L10 AgAu / PBE+D3(BJ) / resistivity times mean free path, ρλ (along c): 9.938 10⁻¹⁶ Ω m² / energy of mixing from Au and Ag in the Fm-3m structure: -63.27 meV/atom
Hf6ZrTiN8 (Cm) / SevenNet-l3i5 (machine-learned potential) / bulk modulus: 274 GPa
C2CaGa2 (P2/m) / DFT-PBE (remark: without LO-TO splitting) / highest zone-center phonon: 797 cm⁻¹
titanium nitride / MACE-MPA-0 (machine-learned potential) / volume: 9.5 Å³ per atom; vs experiment: volume = 9.51 Å³/atom (diffraction)
HfZr2Se5Te (Cm), sheet, 1 layer / PBE+D3(BJ) / cleavage energy: 0.44 J/m²
Cd4S4SbY (P4/mmm) / DFT-PBE / volume: 25.3 Å³ per atom
AuPt3 (Cmmm) / LDA+SOC / density of states within about 0.4 eV of the Fermi level: 0.995 states/eV per atom
orthorhombic barium orthosilicate (Pnma), Pb_Ba (20-fold site), 1 in 8 / DFT-PBEsol / lattice constant a: 7.473 Å / lattice constant b: 5.720 Å / lattice constant c: 10.37 Å / mean distance from the doped site to its nearest neighbour: 2.376 Å / change in volume per atom: 0.447 %
TaV2Mn3Sn2 (Amm2) / PET-OMat-S (machine-learned potential) / formation energy: 0.03 eV per atom
Al2C4Ti3W3 (P-3m1) / DFT-PBE / lattice constant a: 3.068 Å / lattice constant c: 18.57 Å
tetragonal magnesium fluoride (110), 16.4 Å film / PBE0 / calculated band gap: 8.94 eV; vs experiment: bulk MgF2 (P42/mnm): band gap = 12.2 eV
TiTaC2 (R-3m), (11-20) surface, 4.6 Å film / DFT-PBEsol / mean distance to the nearest neighbour: 2.125 Å / distance between the film's outermost nuclei: 3.232 Å / shortest distance between two atoms: 2.078 Å